First-principles data

compound	space group	case	theory	result	expt.
Ta2O5	Cmmm	-	r2SCAN	computed widest gap near the Fermi level 2.631 eV; computed gap between filled and empty levels 2.631 eV	Ta2O5 (phase not stated): band gap = 4.0 eV
SnGeSeTe	R3m	(11-20) surface, 10.6 Å film	HSE06	computed band gap 0.89 eV	-
α-CdSO4(100) surface	-	film thickness 16.3 Å	r²SCANh+D4	computed band gap 4.65 eV	-
Cd2AsP3	C2	-	PBEsol	volume 22.4 Å³ per atom	-
Sc3GaN4(100) surface	I4/mmm, No. 139	film thickness 4.5 Å	HSE06	computed band gap 2.47 eV	-
GeSi7	Pm, No. 6	germanium-site bismuth (Bi_Ge), 1 of 4 replaced	PET-OMAD-S (machine-learned potential)	substitution energy 1.36 eV	-
CdSe	P6_3/mmc, No. 194	-	PBE	volume 23.9 Å³ per atom	CdSe (P63mc): volume = 28.05 Å³/atom (diffraction)
AlGaN2	P-4m2	(100) surface, 4.7 Å film	r2SCAN	surface energy 2.35 J/m²	-